Calculated properties

* δ-K3AlF6: DFT-r2SCAN volumetric mass density 2.75 g/cm3, decomposition energy (negative if stable) 18 meV per atom, E_coh per atom 4.56 eV/atom
* CuI containing 10^15.1 S atoms/cm³, grown at 350 °C and anion richness 1 (0 = anion-poor, 1 = anion-rich): VASP (PBEsol with hybrid band edges) log₁₀(p/cm⁻³) 19.48, E_A − E_V 0.327 eV, log10 of the compensating charge density in cm⁻³ 17.88, log₁₀(solubility/cm⁻³) 19.16, supersaturation of the dopant -0.289 eV
* Ag2 Li1 O4 V1 (space group Pmn21): DFT-r2SCAN volume 13.2 Å3/atom
* As4 I1 K1 O6 (space group P6/mmm): r2SCAN+rVV10 volume 18.1 Å3/atom; vs measured: volume 18.35 Å³/atom (diffraction)
* Al1 H5 Na2 (space group C2/c): DFT-r2SCAN magnetic moment per atom 0.00 μB per atom
* Si2 Zr1 (space group Cmcm), interstitial He: DFT-r2SCAN binding energy for single-He insertion -3.09 eV, relaxation volume of one He interstitial 8.2 Å3, change in total magnetization of the cell upon insertion of one He atom 0.00 μ_B
* Ge1 Sb1 Te3 Tl1 (space group P3m1): r2SCAN+rVV10 ΔE_f -0.17 eV/atom
* Hg7 Te10 Tl2 (space group P-4m2), (001)-oriented surface: DFT-PBE surface energy γ 0.15 J/m2
* F16 Ni1 Sb2 Zn1 (space group P21/c): DFT-HSE06 calculated E_gap 3.17 eV
* Al2 Ir2 La1 (space group P4/nmm), (001)-oriented surface, same orientation, cut at a different position: DFT-PBE surface energy γ 1.52 J/m2
* Si:P (40 nm, 4.6×10²⁰ cm⁻³) on Si:In (1×10¹⁸ cm⁻³) annealed for 0.0013 s at 1160 °C: r2SCAN solubility by mass action in a pair-diffusion simulation surface concentration of electrically active dopant 25.5 10¹⁹ cm⁻³
* F|Si3|CH3 at −1% strain with 17×10¹² holes per cm²: VASP (PBE, rigid bands) electric-field-induced change in E_g 17 meV